Ba2Mg16Ga intermetallic (C2/m) by r2SCAN meta-GGA => mean energy of a set of vacancies 1.10 eV
barium zinc oxide Ba4ZnO (Cmcm), (100) slab by r2SCAN meta-GGA => adsorption energy of whole H2 in r2SCAN -0.09 eV
lithium magnesium aluminum selenide LiMgAlSe3 (Cc) by G0W0 from r2SCAN (with r2SCAN's spin-orbit coupling added) => calculated least direct gap by G0W0 with spin-orbit coupling 4.67 eV, calculated excess of the least direct gap over the band gap by G0W0 with spin-orbit coupling 0.00 eV
B1 Cs3 S3 (P21/c) by HSE06 hybrid DFT => net magnetic moment 0.0 μB per atom
selenium (R-3) by r2SCAN+rVV10 => calculated least direct gap 1.65 eV [measured: Se (P3221): smallest direct gap = 1.95 eV (at an unstated temperature)]
yttrium tantalum nitride YTa3N6 (P21/m), Co in an interstitial position by r2SCAN meta-GGA (remark: may include the filling of a band) => binding energy of one added Co atom -1.01 eV
Ag16Cu8ReP7Se32 (P1) by r2SCAN meta-GGA => formation energy -0.2 eV per atom
ruthenium antimonide RuSb (Pnma) by DFT (PBEsol) => formation energy -0.1 eV per atom